[r²SCAN0] roquesite (CuInS₂), vanadium atom occupying an In lattice site, substitution level 1/8: computed widest gap near the Fermi level = 2.604 eV, computed gap between filled and empty levels = 2.604 eV, net spin moment of the cell = 2 μB, largest spin moment on one atom = 1.858 μB [expt.: undoped CuInS2 (chalcopyrite, I-42d): band gap = 1.53 eV (single crystal, 300 K, spectroscopic ellipsometry)]
[r²SCANh] cubic KBaCoH₆ (F4̄3m, no. 216), neutral V_K center, periodic cell with 36 atoms (remark: doubtful: the run may have ended in a false, metastable or unconverged electronic or spin state): computed widest gap near the Fermi level = 1.393 eV, computed gap between filled and empty levels = 1.050 eV, largest spin moment on one atom = 0.290 μB
[PBEsol] B3Si (C2/m), Zn incorporated on the B sublattice (site 4 of 4), site fraction 1/48 (remark: doubtful: the moment doesn't fit the electron count, so bands are partly filled on this k-mesh): computed widest gap near the Fermi level = 0.391 eV, computed gap between filled and empty levels = 0.000 eV [expt.: undoped B3Si (Imma): band gap = 2.0 eV (diffuse reflectance)]
[HSE06] rhombohedral Na₂SrSnI₆ (R3, no. 146): computed widest gap near the Fermi level = 3.731 eV, computed gap between filled and empty levels = 3.731 eV
[r²SCAN+SOC] rhombohedral TlSbO₃ (R3̄, no. 148), neutral Sbᵢ center, periodic cell with 30 atoms: computed widest gap near the Fermi level = 1.792 eV, computed gap between filled and empty levels = 0.000 eV
[r2SCAN] triclinic Ac₂MnO₂Se₂ (P1̄, no. 2), neutral Oᵢ center, periodic cell with 28 atoms: computed widest gap near the Fermi level = 1.579 eV, computed gap between filled and empty levels = 1.579 eV
[r2SCAN] Mg2Cd3HgTe6 (P-4m2), In substituting for Mg, 1 in 8: computed widest gap near the Fermi level = 0.940 eV, computed gap between filled and empty levels = 0.000 eV
[HSE06] monoclinic Rb₄K₂Fe₂O₅ (Cm, no. 8), neutral V_O center (site 2 of 3), periodic cell with 26 atoms: computed widest gap near the Fermi level = 1.641 eV, computed gap between filled and empty levels = 0.382 eV, net spin moment of the cell = 2 μB, largest spin moment on one atom = 3.378 μB
[HSE06] rhombohedral La₂CoNiO₆ (R3̄, no. 148) (remark: doubtful): computed widest gap near the Fermi level = 2.221 eV
[HSEsol] M-type GdTaO₄ (C2/c, no. 15), Bi_Ta center, substitution level 1/4: computed widest gap near the Fermi level = 3.802 eV, computed gap between filled and empty levels = 3.802 eV, net spin moment of the cell = 28 μB, largest spin moment on one atom = 6.937 μB
[r²SCAN0] Mg2ZrTiN4 (P2/m), neutral Zr vacancy, 48-atom cell (remark: doubtful): computed widest gap near the Fermi level = 1.023 eV
[HSE06] pyrite-type GeN₂ (Pa3̄, no. 205), C_N center, substitution level 1/16: computed widest gap near the Fermi level = 3.144 eV, computed gap between filled and empty levels = 0.000 eV